Relaxed structures from a DFT study of B on O's site in ZrO2 (P21/c)

They can include metastable forms and reference structures, such as a clean host or a free molecule. Learned potentials proposed many of the starting structures, and made any amorphous part.

A periodic cell (BO47Zr24, charge +4, atomic moments summing to 0.5 μB), relaxed in r2SCAN with forces of up to 0.31 eV/Å left:
72
Lattice="6.0144 -5.2253 -5.2696 6.0144 5.2253 -5.2696 3.4302 0 10.5104" pbc="T T T"
O 8.581 0.949 -7.141
Zr 10.229 -0.211 -6.805
Zr 7.332 -2.816 -6.402
Zr 7.333 2.408 -6.384
O 9.035 -1.71 -6.076
O 10.869 1.355 -5.326
O 6.234 -1.265 -5.175
O 6.218 3.967 -5.19
O 11.338 -1.222 -5.147
O 8.072 -3.516 -4.464
O 8.064 1.765 -4.479
Zr 9.741 -2.388 -4.188
Zr 9.751 2.898 -4.196
Zr 6.878 0.25 -3.781
Zr 11.696 0.254 -3.64
O 8.599 -0.851 -3.427
O 5.303 1.37 -2.779
O 5.457 -3.882 -2.714
O 10.329 1.412 -2.689
O 5.777 -1.314 -2.56
O 10.895 -1.295 -2.513
O 5.821 3.907 -2.529
O 12.839 1.009 -2.075
O 2.493 0.918 -1.891
O 7.628 0.962 -1.823
Zr 4.196 -0.18 -1.571
Zr 14.546 -0.151 -1.58
Zr 9.259 -0.226 -1.497
Zr 6.348 -2.747 -1.159
Zr 6.375 2.42 -1.147
O 8.14 -1.835 -0.803
O 2.988 -1.635 -0.771
O 8.008 4.069 -0.668
O 4.914 1.307 -0.16
O 10.049 1.268 -0.12
O 5.393 -1.26 0.049
O 10.5 -1.281 0.092
O 7.369 -4.185 0.305
B 7.749 4.94 0.372
O 12.443 1.659 0.691
O 7.301 1.797 0.705
Zr 9.051 -2.399 1.061
Zr 9.085 2.687 1.114
Zr 6.131 0.251 1.434
Zr 0.86 0.188 1.458
Zr 11.253 0.191 1.496
O 7.748 4.382 1.633
O 7.752 -0.987 1.758
O 12.934 -0.906 1.817
O 2.57 -0.859 1.923
O 9.6 -3.9 2.427
O 4.521 1.369 2.446
O 9.665 1.303 2.49
O 10.107 -1.358 2.694
O 5.011 -1.324 2.654
O 10.021 3.879 2.688
O 6.85 0.92 3.324
Zr 3.6 -0.143 3.581
Zr 8.533 -0.234 3.702
Zr 5.634 -2.816 4.142
Zr 5.667 2.417 4.109
O 7.308 3.594 4.372
O 7.309 -1.679 4.456
O 9.168 -3.947 5.081
O 4.077 1.271 5.078
O 9.183 1.278 5.089
O 4.482 -1.307 5.297
O 6.395 1.721 5.981
Zr 8.102 -2.379 6.314
Zr 8.099 2.834 6.31
Zr 5.207 0.215 6.731
O 6.856 -0.937 7.077

A periodic cell (BO95Zr48, charge +4, atomic moments summing to 0.5 μB), relaxed in r2SCAN:
144
Lattice="-4.2916 10.4506 -5.2504 -4.2916 -10.4506 -5.2504 -6.8758 0 10.5295" pbc="T T T"
Zr -7.686 0.165 -9.028
O -9.105 1.32 -7.913
O -8.762 -1.349 -7.731
O -6.871 -4.201 -7.068
Zr -10.379 -0.227 -6.749
Zr -8.215 2.466 -6.356
Zr -8.199 -2.841 -6.345
O -6.404 3.349 -6.03
O -6.578 -1.164 -5.865
O -4.554 -9.186 -5.351
O -4.542 -3.95 -5.352
O -4.486 1.255 -5.398
O -9.709 1.323 -5.272
O -4.539 6.47 -5.349
O -9.25 -1.244 -5.086
O -9.182 3.923 -5.136
O -7.19 1.027 -4.896
B -6.821 -0.294 -4.828
O -7.307 -3.42 -4.481
O -7.35 6.94 -4.416
Zr -5.628 -7.62 -4.155
Zr -5.519 2.829 -4.153
Zr -5.502 -2.555 -4.1
Zr -10.843 -2.415 -4.123
Zr -5.638 8.046 -4.137
Zr -3.339 -5.051 -3.716
Zr -8.529 -4.99 -3.721
Zr -3.352 0.204 -3.739
Zr -8.544 5.427 -3.702
Zr -3.374 5.473 -3.713
O -6.822 -0.846 -3.569
Zr -8.889 0.233 -3.577
O -6.8 -6.07 -3.449
O -11.958 -0.849 -3.41
O -6.863 4.181 -3.432
O -4.983 1.324 -2.776
O -10.102 -3.857 -2.725
O -4.922 -3.917 -2.716
O -10.258 1.401 -2.655
O -4.973 6.555 -2.716
O -4.508 -6.583 -2.51
O -4.558 -1.364 -2.515
O -9.679 -1.305 -2.457
O -9.651 3.892 -2.502
O -4.47 3.874 -2.521
O -7.775 0.987 -1.984
O -2.643 -4.412 -1.768
O -7.759 -4.297 -1.836
O -13.004 0.856 -1.757
O -2.66 0.852 -1.816
O -7.77 6.083 -1.823
Zr -6.087 -5.432 -1.514
Zr -6.041 -0.168 -1.494
Zr -6.067 4.972 -1.523
Zr -11.306 -0.211 -1.429
Zr -8.973 -2.82 -1.07
Zr -3.803 -2.843 -1.068
Zr -8.985 2.439 -1.065
Zr -3.798 2.396 -1.095
Zr -8.981 7.605 -1.099
O -7.262 -1.661 -0.852
O -7.258 -6.937 -0.797
O -2.097 -1.751 -0.803
O -7.255 3.511 -0.77
O -2.094 3.509 -0.8
O -7.238 8.689 -0.811
O -12.449 -1.723 -0.742
O -5.392 -3.971 -0.1
O -10.553 -3.943 -0.09
O -10.529 1.267 -0.078
O -5.384 1.269 -0.123
O -10.552 6.486 -0.087
O -5.377 6.499 -0.111
O -10.064 -6.482 0.134
O -10.091 -1.274 0.138
O -4.908 -1.266 0.117
O -10.068 3.947 0.139
O -4.905 3.966 0.115
O -8.252 -8.695 0.844
O -13.368 -3.5 0.825
O -8.208 -3.477 0.806
O -8.159 1.699 0.77
O -3.052 1.741 0.824
O -8.228 6.942 0.82
O -13.366 1.693 0.884
Zr -6.57 -7.571 1.123
Zr -11.639 -2.426 1.122
Zr -6.466 -2.4 1.108
Zr -11.639 2.813 1.117
Zr -6.467 2.852 1.122
Zr -9.416 -4.994 1.539
Zr -9.327 0.206 1.494
Zr -4.243 0.217 1.542
Zr -9.411 5.426 1.559
O -7.688 -6.059 1.834
O -7.633 -0.883 1.817
O -2.495 -0.857 1.833
O -7.683 4.326 1.85
O -12.829 4.308 1.873
O -12.841 -0.916 1.956
O -10.974 -3.878 2.55
O -5.82 -3.881 2.527
O -10.937 1.327 2.509
O -5.806 1.354 2.526
O -11.002 6.532 2.552
O -10.422 -1.367 2.734
O -5.323 3.911 2.746
O -10.502 -6.564 2.769
O -5.32 -1.345 2.751
O -10.5 3.861 2.775
O -10.51 9.089 2.76
O -8.637 0.864 3.443
O -8.647 -4.362 3.466
O -3.47 0.901 3.457
O -8.639 6.113 3.451
Zr -11.831 -0.179 3.631
Zr -12.071 -5.438 3.746
Zr -6.896 -0.224 3.749
Zr -6.91 5.02 3.743
Zr -6.923 -5.441 3.759
Zr -12.077 4.978 3.771
Zr -9.857 -8.049 4.183
Zr -9.778 -2.851 4.181
Zr -9.766 2.406 4.165
Zr -4.704 2.404 4.162
Zr -9.86 7.592 4.17
O -8.113 -6.976 4.474
O -8.091 -1.74 4.467
O -8.091 3.507 4.479
O -6.268 1.271 5.156
O -10.928 -6.494 5.398
O -10.965 -1.313 5.358
O -5.762 -1.276 5.384
O -10.94 3.947 5.409
O -10.942 9.16 5.393
O -9.083 -3.502 6.108
O -9.08 1.748 6.104
Zr -7.328 -2.412 6.383
Zr -7.34 2.839 6.392
Zr -5.136 0.217 6.793
O -8.548 -0.9 7.091
O -8.551 4.356 7.119
O -6.71 1.343 7.792
Zr -7.786 -0.226 9.002
